Computed values

* B1 KI, based on the r²SCAN-rVV10 crystal structure: r2SCAN0 theoretical least direct gap 6.06 eV [experimental value: band gap = 6.2 eV (rocksalt)]